DFT results

Calculations on PbBr2 [P-3m1] with r2SCAN meta-GGA yield a mean electron mass of 0.45 m_e.

Calculations on monoclinic Cd<sub>2</sub>SrSbP [P2<sub>1</sub>/m, monoclinic] with r²SCAN+rVV10 yield a mean electron mass of 0.24 m_e.

Calculations on Cu3Ga3Te2I8 [C222] with r2SCAN meta-GGA yield a mean electron mass of 0.43 m_e.

With r2SCAN meta-GGA, we obtain for rhombohedral InMnAsSe [R3m, rhombohedral] a mean electron mass of 0.12 m_e.

With r²SCAN+rVV10, we obtain for NiAs-type MgTe [P6<sub>3</sub>/mmc, hexagonal] a mean electron mass of 0.30 m_e.

Calculations on Ba4ZnTiTa2O12 [P4/mmm] with r2SCAN meta-GGA yield a mean electron mass of 0.65 m_e.

With GGA-PBE, we obtain for rhombohedral LiSbS<sub>2</sub> [R-3m, rhombohedral] a mean electron mass of 0.30 m_e.

With r2SCAN meta-GGA, we obtain for monoclinic TaBiBa<sub>2</sub>O<sub>6</sub> [C2/m, monoclinic] a mean electron mass of 0.56 m_e.

Calculations on rhombohedral AlLaO<sub>3</sub> [R-3c, rhombohedral] with r2SCAN meta-GGA yield a mean electron mass of 0.77 m_e.

With r²SCAN+rVV10, we obtain for rhombohedral InAgP<sub>2</sub>Se<sub>6</sub> [R3, rhombohedral] a mean electron mass of 0.25 m_e.

Calculations on hexagonal Na3Sb [P63/mmc] with r²SCAN+rVV10 yield a mean electron mass of 0.13 m_e.

Calculations on trigonal CdTl<sub>2</sub>Br<sub>8</sub> [P-3, trigonal] with r2SCAN meta-GGA yield a mean electron mass of 0.32 m_e.

With r2SCAN meta-GGA, we obtain for cubic AlTlO<sub>2</sub> [Fd-3m, cubic] a mean electron mass of 0.69 m_e.

With r²SCAN+rVV10, we obtain for orthorhombic SbSCl [Pnma, orthorhombic] a mean electron mass of 0.65 m_e.

Calculations on ThOSe [P4/nmm] with r2SCAN meta-GGA yield a mean electron mass of 0.50 m_e.

With r²SCAN+rVV10, we obtain for scheelite ZrGeO<sub>4</sub> a mean electron mass of 1.22 m_e.

With r2SCAN meta-GGA, we obtain for cubic GaRhK<sub>2</sub>H<sub>6</sub> [Fm-3m, cubic] a mean electron mass of 0.28 m_e.

Experimentally, ZnO (P63mc) has an electron mass of 0.3 m_e. With HSE06 with spin-orbit coupling where it matters, we obtain for wurtzite ZnO [P63mc] a mean electron mass of 0.26 m_e.

Calculations on monoclinic SnBaS<sub>2</sub> [P2<sub>1</sub>/c, monoclinic] with r²SCAN+rVV10 yield a mean electron mass of 0.39 m_e.

With r2SCAN meta-GGA, we obtain for triclinic BiGeO<sub>6</sub>As [P1, triclinic] a mean electron mass of 1.12 m_e.

With r2SCAN meta-GGA, we obtain for trigonal ordered Mg<sub>0.5</sub>Cd<sub>0.5</sub>S [P3m1, trigonal] a mean electron mass of 0.23 m_e.

With r²SCAN+rVV10, we obtain for tetragonal GaCrMoSc [P4<sub>2</sub>/mmc, tetragonal] a mean electron mass of 1.03 m_e.

With r2SCAN meta-GGA, we obtain for monoclinic RuAsP [P2/m, monoclinic] a mean electron mass of 0.72 m_e.

With r²SCAN+rVV10, we obtain for orthorhombic ThSe<sub>2</sub> [Pnma, orthorhombic] a mean electron mass of 0.74 m_e.